Simulation summary

Calculations on MgScPt₂Ga₂ (space group P3̄m1) with SCAN+rVV10 yield an atomic volume of 16.2 Å³ per atom.
Calculations on HgSe (space group Cmc2₁) with Stillinger-Weber (force field) yield an atomic volume of 28.1 Å³ per atom. Experimentally, HgSe (F-43m) has a volume of 27.98 Å³/atom (diffraction).
Calculations on VCu2 (space group Cmcm) with MACE-MPA-0 (machine-learned potential) yield an atomic volume of 12.5 Å³ per atom.
With BEEF-vdW, we obtain for VFe2Rh (space group I4/mmm) (remark: doubtful) an atomic volume of 12.9 Å³ per atom.
With r2SCAN, we obtain for CMn2 (space group P-3m1) an atomic volume of 10.4 Å³ per atom.
Calculations on chalcopyrite CuAlS₂ with r2SCAN yield an atomic volume of 18.4 Å³ per atom. Experimentally, it has a volume of 18.38 Å³/atom (diffraction).
With PET-OMAD-S (machine-learned potential), we obtain for Ti3GaB4 (space group Pmmm) an atomic volume of 10.0 Å³ per atom.
With r2SCAN, we obtain for Ru₂CuAl₃ (space group P4/mmm) an atomic volume of 13.2 Å³ per atom.
Calculations on RhIr₂ (space group P3̄m1) with HSE06 yield an atomic volume of 13.8 Å³ per atom.
Calculations on ZnO (space group P6₃mc) (-0.5% isotropic strain within the (112̄0) plane) with HSE06 yield an atomic volume of 11.9 Å³ per atom.
With r2SCAN, we obtain for Ca3Cd2Cu2As4 (space group P-3m1) an atomic volume of 21.7 Å³ per atom.
With PBEsol, we obtain for Cs₂NbF₄ (space group I4/mmm) an atomic volume of 19.4 Å³ per atom.